formula	symmetry	system	method	remark	theoretical band gap [eV]	experiment
cadmium tin sulfide Cd2SnS3	#164	lattice fixed to that of Pb2SnS3	HSE	-	0.9	-
Hf2TiAl	P4/mmm	-	r²SCAN	-	0.0	-
2H-WSe2	-	+1.2% shear deformation between [11-20] and [1-100]	HISS	-	1.6	unstrained WSe2 (2H, P63/mmc): band gap = 1.2 eV
rubidium potassium sodium arsenide RbKNaAs	#186	-	HSE	-	0.7	-
CsNaTeBr4Cl2	#5	-	HSE	-	3.5	-
intermetallic ScTa3Nb4	#123	-	HISS	-	0.0	-
BaSrZnMoO6	#216	-	r²SCAN	-	2.5	-
Heusler ScCo2Sn	-	P = 10 GPa	GGA-PBEsol	-	0.0	-
Si	#11	-	BLYP	-	0.5	Si (cubic, Fd-3m): band gap = 1.11 eV
intermetallic Au3InSnBi	#146	+3.6% shear deformation between [11-20] and [1-100]	HSE	-	0.0	-
lanthanum nickel boride LaNiB2	#38	-	HSE	-	0.0	-
TaIrRhIn	I-4m2	-	rSCAN	-	0.0	-
FeCo4Mn	P6/mmm	-2.4% uniaxial strain along [0001]	r²SCAN	doubtful	0.0	-
Pt10SiGe	P-1	-	HSE	-	0.0	-
intermetallic AgAuNi10	#12	-	PBEsol+DMFT	-	0.0	-
Be3ZnO4	I-42m	-	HSE	-	6.3	-
spinel CuGa2O4	#227	-	HLE17	-	0.0	CuGa2O4 (amorphous): optical gap = 3.59 eV (film, as-deposited by RF sputtering, not crystallized, Tauc plot)
intermetallic LaCo4Al3	#166	lattice fixed to that of LaPt4Al3	HSE	-	0.0	-
Ba2ScBiO6	R-3	+2% biaxial strain in the (0001) plane, other dimensions held	HSE	-	3.3	-
GaB3N4	#215	-	TPSS	-	3.7	-
Na2TeBr4I2	#12	-	HSE	-	2.5	-
LaZr2Ga2	Fmmm	-	vdW-DF-C09	-	0.0	-
Na2ScSbSe4	#10	-	HSE	-	1.8	-
trirutile-type MgTa2O6	-	(001)-plane biaxial strain: +1.5%	HSE	-	4.4	MgTa2O6 (P42/mnm): optical gap = 4.28 eV (at an unstated temperature, from the absorption edge in transmission, on a single crystal)